Computed values

B2 caesium iodide was studied in r²SCAN, where its optical dielectric constant equals 3.09. In experiments on it, the electronic permittivity is 3.09 (CsCl type).
Within revPBE+D3, monazite samarium(III) phosphate is found to have an optical dielectric constant of 3.50.
Within GGA-PBE, terbium manganite (TbMnO$_{3}$) in Pnma is found to have an optical dielectric constant of 7.95. In the lab, TbMnO3 (Pnma) shows an electronic permittivity of 5.07 (orthorhombic distorted perovskite, single crystal, along a, infrared reflectivity).
alpha-aluminum(III) oxide (using r2SCAN+D4 cell and atomic positions) was studied in r²SCAN, where its optical dielectric constant equals 3.05. As measured, Al2O3 (R-3c) has an electronic permittivity of 3.1 (single crystal, 300 K).